| compound | symmetry | case | lab value | functional | remark | result |
|---|---|---|---|---|---|---|
| Ga2PbTe4 | C2/m | - | - | hybrid DFT (HSE06) | doubtful | theoretical smallest direct gap 0.510 eV |
| ordered Sr0.75Ba0.25S | Cmmm | - | - | hybrid DFT (HSE06) | - | theoretical smallest direct gap 3.316 eV |
| F6 Hg1 Pd1 Tl2 | C2/m | - | - | r2SCAN+SOC | - | theoretical smallest direct gap 1.770 eV |
| indium sesquioxide (In2O3) | R-3 | +0.75% shear, axes [11-20] and [1-100] | unstrained In2O3 (cubic bixbyite, Ia-3): band gap 2.7 eV (single crystal, photoemission) | SCAN+rVV10 | - | theoretical smallest direct gap 1.690 eV |
| F6 Sn1 Sr1 | P312 | +3.6% shear, axes [11-20] and [1-100] | - | hybrid DFT (HSE06) | - | theoretical smallest direct gap 8.051 eV |
| 10H-SiC | P3m1 | -0.5% biaxial strain in the (10-10) plane | unstrained SiC (cubic, F-43m): smallest direct gap 6.0 eV (300 K) | hybrid DFT (HSE06) | - | theoretical smallest direct gap 4.106 eV |
| Ge1 Mn1 Rh1 Ti1 | F-43m | under biaxial strain of +0.8% in the (001) plane | - | LAK | - | theoretical smallest direct gap 0.730 eV |
| ordered MgSe0.5Te0.5 | I-42d | external pressure of 3 GPa | - | DFT-PBEsol | - | theoretical smallest direct gap 2.522 eV |
| Al1 Ga1 S1 Se2 | Cc | under biaxial strain of -3% in the (001) plane | - | PBE0-1/3 | - | theoretical smallest direct gap 4.585 eV; energy relative to the unstrained cell 12.27 meV/atom; mean in-plane stress, positive in tension -2.963 GPa |
| Mg3 O8 Sn2 Zn1 | R-3m | - | - | DFT-PBEsol | - | theoretical smallest direct gap 1.257 eV |
| BaSrCa2O2Te2 | P3m1 | - | - | B3PW91 | - | theoretical smallest direct gap 3.152 eV |
| F | Cmce | - | - | PBEsol+D3(BJ) | doubtful: it relaxed to a cell whose proportions differ from the given one's by over 8% | theoretical smallest direct gap 2.501 eV |
| As1 Ga1 In1 P1 | P-4m2 | ε_[001] = -0.75%, uniaxial | - | HISS | - | theoretical smallest direct gap 1.698 eV; energy relative to the unstrained cell 0.352 meV/atom; uniaxial stress, positive in tension -0.630 GPa |
| At1 H4 N1 | Imm2 | +2% biaxial strain in (001), no Poisson relaxation | - | hybrid DFT (HSE06) | - | theoretical smallest direct gap 3.838 eV |
| Al2 As6 Ga3 Tl1 | P3m1 | - | - | DFT (r2SCAN) | - | theoretical smallest direct gap 0.221 eV |
| ordered Mg0.8Zn0.2Te | I-4m2 | - | - | SCAN+rVV10 | - | theoretical smallest direct gap 2.414 eV |
| Na3NbS2Se2 | Fmm2 | - | - | r2SCANh | - | theoretical smallest direct gap 2.394 eV |
| Cd1 Pb4 S4 Se1 | R3m | - | - | TASK | - | theoretical smallest direct gap 1.623 eV |
| KCdCl2Br | P4/mmm | - | - | DFT (r2SCAN) | - | theoretical smallest direct gap 2.783 eV |
| rutile stannic oxide | - | ε_[110] = +0.8%, uniaxial | unstrained SnO2 (tetragonal, P42/mnm): band gap 3.6 eV | hybrid DFT (HSE06) | - | theoretical smallest direct gap 2.880 eV; energy relative to the unstrained cell 0.858 meV/atom; uniaxial stress, positive in tension 2.842 GPa |
| In1 O2 Sc1 | P6_3/mmc | - | - | TASK | - | theoretical smallest direct gap 0.964 eV |
| Li2CaSnTe2Se2 | Fmm2 | - | - | N12-SX | - | theoretical smallest direct gap 1.645 eV |
| Cd1 Mg2 O4 Zn1 | P4mm | - | - | B3LYP | - | theoretical smallest direct gap 4.062 eV |
| CsRbHOF | Cm | - | - | hybrid DFT (HSE06) | - | theoretical smallest direct gap 5.142 eV |
| BaSrZr2O6 | Imm2 | on the lattice of BaSrPb2O6 | - | DFT (LDA) | - | theoretical smallest direct gap 3.413 eV |
| InGaAlN3 | P3m1 | +1% uniaxial strain along [0001] | - | r2SCANh | - | theoretical smallest direct gap 1.778 eV |
| magnesium ditantalate (MgTa2O6) | P4_2/mnm | ε_[110] = +1.6%, uniaxial | MgTa2O6 (P42/mnm): optical gap 4.28 eV (at an unstated temperature, from the absorption edge in transmission, on a single crystal) | rMS-RPBEl | - | theoretical smallest direct gap 2.993 eV |
| B1 Te1 | Fmm2 | - | - | r2SCAN+D3(BJ) | - | theoretical smallest direct gap 2.668 eV |
| Be1 Mg1 S4 Zn2 | P-42m | under biaxial strain of -1.5% in the (100) plane | - | MS1 | - | theoretical smallest direct gap 3.555 eV |
| Ag2 I4 Te1 | I4/m | +1.6% biaxial strain in (100), no Poisson relaxation | - | GFN1-xTB (tight binding) | - | theoretical smallest direct gap 2.598 eV |
| In1 N6 Sc2 Y3 | C2/m | - | - | hybrid DFT (HSE06) | - | theoretical smallest direct gap 1.706 eV |
| Ge1 S1 Sn2 Te2 | P3m1 | - | - | DFT (LDA) | - | theoretical smallest direct gap 0.431 eV |